TaSi4C3Ge2 (space group R3m) was studied in rev-vdW-DF2, where its density of states N(E) averaged over approximately E_F ± 0.2 eV equals 0.344 states/eV per atom.
Within r²SCAN+D3(BJ)+SOC, hexagonal IrRhPt₆ (space group P-6m2, #187) ((0001) in-plane biaxial strain of -1.2%) is found to have a density of states N(E) averaged over approximately E_F ± 0.2 eV of 1.446 states/eV per atom.
ScTaB2 (space group Pmn21) was studied in DFT-LDA, where its density of states N(E) averaged over approximately E_F ± 0.2 eV equals 0.518 states/eV per atom.
hexagonal NbWTe₄ (space group P-6m2, #187) was studied in DFT-LDA, where its density of states N(E) averaged over approximately E_F ± 0.2 eV equals 0.578 states/eV per atom.
Within DFT (PBEsol), cubic Zn₃Bi₂ (space group Pn-3m, #224) (remark: doubtful) is found to have a density of states N(E) averaged over approximately E_F ± 0.2 eV of 0.282 states/eV per atom.
orthorhombic NbOS (space group Cmmm, #65) (at 8 GPa) was studied in DFT (PBE), where its density of states N(E) averaged over approximately E_F ± 0.2 eV equals 0.502 states/eV per atom.
Pt2Ir2GeSi3 (space group Pm) (on the lattice of Pt2Ni2GeSi3) was studied in PW91, where its density of states N(E) averaged over approximately E_F ± 0.2 eV equals 0.159 states/eV per atom.
Within DFT (PBE), Cr3AlB4 (space group Pmmm) is found to have a density of states N(E) averaged over approximately E_F ± 0.2 eV of 0.495 states/eV per atom.
trigonal LiMg₂ (space group P-3m1, #164) was studied in r2SCAN meta-GGA, where its density of states N(E) averaged over approximately E_F ± 0.2 eV equals 0.412 states/eV per atom.
tetragonal IrMo₂Al (space group P4/mmm, #123) was studied in DFT-LDA, where its density of states N(E) averaged over approximately E_F ± 0.2 eV equals 0.719 states/eV per atom and its avg. Fermi velocity v_F equals 2.770 10⁵ m/s.
trigonal SnGe₄C (space group P3m1, #156) was studied in r2SCAN meta-GGA, where its density of states N(E) averaged over approximately E_F ± 0.2 eV equals 0.131 states/eV per atom.
Within DFT (PBE), tetragonal Hf₃Ge₂ (space group P4/mbm, #127) (uniaxial [110] strain of +2.4%) is found to have a density of states N(E) averaged over approximately E_F ± 0.2 eV of 0.695 states/eV per atom.
Within DFT (PBEsol), cubic MgAg₂In (space group Fm-3m, #225) (in the MgAg₂Cd lattice) is found to have a density of states N(E) averaged over approximately E_F ± 0.2 eV of 0.201 states/eV per atom and an avg. Fermi velocity v_F of 14.18 10⁵ m/s.
tetragonal WRu₂Co (space group P4/mmm, #123) was studied in DFT (PBEsol), where its density of states N(E) averaged over approximately E_F ± 0.2 eV equals 0.830 states/eV per atom, its avg. Fermi velocity v_F equals 4.095 10⁵ m/s, its G_VRH equals 173.9 GPa, its Hill-averaged Young's modulus equals 443.6 GPa, its single-crystal elastic constant C11 equals 486.3 GPa and its single-crystal elastic constant C12 equals 227.1 GPa.
monoclinic PtPdNi₂Ge₄ (space group Pm, #6) was studied in revTPSS, where its density of states N(E) averaged over approximately E_F ± 0.2 eV equals 0.347 states/eV per atom.
Ru4Co3 (space group R3) (at 10 GPa) was studied in LAK, where its density of states N(E) averaged over approximately E_F ± 0.2 eV equals 1.240 states/eV per atom.
Within RPBE, orthorhombic BaCaCd₂Si₂ (space group Pmm2, #25) is found to have a density of states N(E) averaged over approximately E_F ± 0.2 eV of 0.372 states/eV per atom.
WRuIrCo (space group Pmmm) was studied in optB88-vdW, where its density of states N(E) averaged over approximately E_F ± 0.2 eV equals 0.537 states/eV per atom and its avg. Fermi velocity v_F equals 4.661 10⁵ m/s.
Within DFT-LDA, B2 LaZn (-3% biaxial strain in (111), no Poisson relaxation) is found to have a density of states N(E) averaged over approximately E_F ± 0.2 eV of 0.901 states/eV per atom, an avg. Fermi velocity v_F of 5.062 10⁵ m/s, a total energy per atom referenced to zero strain of 20.24 meV/atom and an average of the two in-plane principal stresses (tension taken as positive) of -4.749 GPa.
trigonal CoAuCu₂Sn₄ (space group P3m1, #156) was studied in r2SCAN meta-GGA, where its density of states N(E) averaged over approximately E_F ± 0.2 eV equals 0.378 states/eV per atom.
Within DFT-LDA, MnP-type NiSi (space group Pnma) (-0.8% biaxial strain in the (001) plane) is found to have a density of states N(E) averaged over approximately E_F ± 0.2 eV of 0.275 states/eV per atom.
Within DFT (PBEsol), tetragonal ReMoO₆ (space group P4/mmm, #123) (uniaxial [100] strain of +1%) is found to have a density of states N(E) averaged over approximately E_F ± 0.2 eV of 0.158 states/eV per atom, a total energy per atom referenced to zero strain of 2.470 meV/atom and a longitudinal stress in uniaxial tension (+) or compression (−) of 5.869 GPa.
As measured, Cu (Fm-3m) has a shear modulus of 45.4 GPa (polycrystal, 295 K, reviewed average of published measurements), a Young's modulus of 117 GPa (fcc), a C11 of 168.4 GPa (cubic, single crystal, 298 K) and a C12 of 121.4 GPa (single crystal, 300 K). Cu was studied in DFT (PBEsol), where its density of states N(E) averaged over approximately E_F ± 0.2 eV equals 0.299 states/eV per atom, its avg. Fermi velocity v_F equals 10.85 10⁵ m/s, its G_VRH equals 60.07 GPa, its Hill-averaged Young's modulus equals 161.1 GPa, its single-crystal elastic constant C11 equals 209.2 GPa and its single-crystal elastic constant C12 equals 147.7 GPa.
CoPd (space group P3m1) (no spin) was studied in r2SCAN meta-GGA, where its density of states N(E) averaged over approximately E_F ± 0.2 eV equals 2.613 states/eV per atom.